Task: estimate the an optimally tuned hybrid with spin-orbit coupling result for Nb9O21(PO4) (space group I-4).
Answer: calculated band gap 4.0 eV

Task: estimate the r2SCAN+U result for delafossite silver iron oxide (space group R-3m, No. 166).
Answer: volume 12 Å³/atom
When AgFeO2 (R-3m) is measured, the volume is 12.39 Å³/atom (diffraction).

Q: What does r2SCAN give for monoclinic Sn3Ta7O20 (space group C2/c, No. 15)?
A: The density is 8.21 g/cm³, the energy above competing phases is 67 meV/atom, the cohesive energy is 6.79 eV/atom and the states at Fermi level is 0.17 per eV per atom.

Task: estimate the r2SCAN+rVV10 result for Pt2AsP3 (space group Pm).
Answer: net moment 0.0 μB/atom